With PET-OMAD-S (machine-learned potential), we obtain for Si₂S₃O (space group C2) (+3% biaxial strain parallel to (010)) (remark: without LO-TO splitting) a maximum zone-center phonon frequency (no LO-TO splitting) of 926 cm-1.

Calculations on Cd₃BeSe₄ (space group R3m) with HSE06 (remark: without LO-TO splitting) yield a maximum zone-center phonon frequency (no LO-TO splitting) of 535 cm-1.

With LDA, we obtain for Ba₂SnS₃ (space group P-3m1) (remark: without LO-TO splitting) a maximum zone-center phonon frequency (no LO-TO splitting) of 242 cm-1.

With PBEsol, we obtain for LiZrRhSn (space group F-43m) (remark: without LO-TO splitting) a maximum zone-center phonon frequency (no LO-TO splitting) of 393 cm-1.

Calculations on MgGaAlO₄ (space group Imma) (lattice fixed to that of MgInAlO₄) with PBEsol (remark: without LO-TO splitting) yield a maximum zone-center phonon frequency (no LO-TO splitting) of 620 cm-1.

Calculations on InAl₃As₂Sb₂ (space group R3m) (P = 6 GPa) with r2SCAN (remark: without LO-TO splitting) yield a maximum zone-center phonon frequency (no LO-TO splitting) of 402 cm-1.

With AM05, we obtain for Sr₃InO (space group Pm-3m) (remark: without LO-TO splitting) a maximum zone-center phonon frequency (no LO-TO splitting) of 216 cm-1.

Calculations on Li₃Tl (space group Fm-3m) (+0.5% biaxial strain parallel to (111)) with PET-OMAD-S (machine-learned potential) (remark: without LO-TO splitting) yield a maximum zone-center phonon frequency (no LO-TO splitting) of 345 cm-1.

Calculations on InAlPSb (space group Pmm2) with PET-OMat-S (machine-learned potential) (remark: without LO-TO splitting) yield a maximum zone-center phonon frequency (no LO-TO splitting) of 366 cm-1.

With PBEsol, we obtain for BaCF (space group C2/m) (+1.2% biaxial strain in the (001) plane) (remark: without LO-TO splitting) a maximum zone-center phonon frequency (no LO-TO splitting) of 1864 cm-1.

Calculations on FrKBr₂ (space group R-3m) (lattice fixed to that of FrKI₂) with HSE06 (remark: without LO-TO splitting) yield a maximum zone-center phonon frequency (no LO-TO splitting) of 79 cm-1.

With SevenNet-l3i5 (machine-learned potential), we obtain for In₄AlN₂Sb₃ (space group R3m) (remark: without LO-TO splitting) a maximum zone-center phonon frequency (no LO-TO splitting) of 632 cm-1.

With SevenNet-l3i5 (machine-learned potential), we obtain for MgCu₂Zn₂O₅ (space group R3m) (lattice fixed to that of MgCd₂Zn₂O₅) (remark: without LO-TO splitting) a maximum zone-center phonon frequency (no LO-TO splitting) of 398 cm-1.

With PET-OMAD-S (machine-learned potential), we obtain for NbSi (space group Cmcm) (remark: without LO-TO splitting) a maximum zone-center phonon frequency (no LO-TO splitting) of 426 cm-1.

Calculations on Al2B2AsP3 (space group Pm) with PBEsol (remark: without LO-TO splitting) yield a maximum zone-center phonon frequency (no LO-TO splitting) of 698 cm-1.

With EAM (force field), we obtain for Ta₂W₂Mo (space group C2/m) (remark: without LO-TO splitting) a maximum zone-center phonon frequency (no LO-TO splitting) of 215 cm-1.

Calculations on In₄Al₂PSb₅ (space group P3m1) with PBEsol (remark: without LO-TO splitting) yield a maximum zone-center phonon frequency (no LO-TO splitting) of 322 cm-1.

Calculations on Zr₄Si₂CN (space group P-3m1) with HSE06 (remark: without LO-TO splitting) yield a maximum zone-center phonon frequency (no LO-TO splitting) of 581 cm-1.

Calculations on YAlN₂ (space group P3m1) with PBEsol (remark: without LO-TO splitting) yield a maximum zone-center phonon frequency (no LO-TO splitting) of 707 cm-1.

With r2SCAN, we obtain for Ta₂VC₂Si (space group I4mm) (remark: without LO-TO splitting) a maximum zone-center phonon frequency (no LO-TO splitting) of 704 cm-1.

With HSE06, we obtain for HfAgZn₂ (space group F-43m) (remark: without LO-TO splitting) a maximum zone-center phonon frequency (no LO-TO splitting) of 171 cm-1.

With HSE06, we obtain for MoAgNi₂ (space group I-4m2) (remark: without LO-TO splitting) a maximum zone-center phonon frequency (no LO-TO splitting) of 261 cm-1.

With rigid-ion Morse (force field), we obtain for tetragonal GeO₂ (applied [001]–[110] shear of +2.25%) (remark: without LO-TO splitting) a maximum zone-center phonon frequency (no LO-TO splitting) of 976 cm-1. Measurements on unstrained GeO2 (rutile-type, P42/mnm) find a highest zone-centre phonon of 873 cm⁻¹ (300 K, micro-Raman spectroscopy).

With PET-OMat-S (machine-learned potential), we obtain for CaHfPt₂ (space group P4/mmm) (remark: without LO-TO splitting) a maximum zone-center phonon frequency (no LO-TO splitting) of 190 cm-1.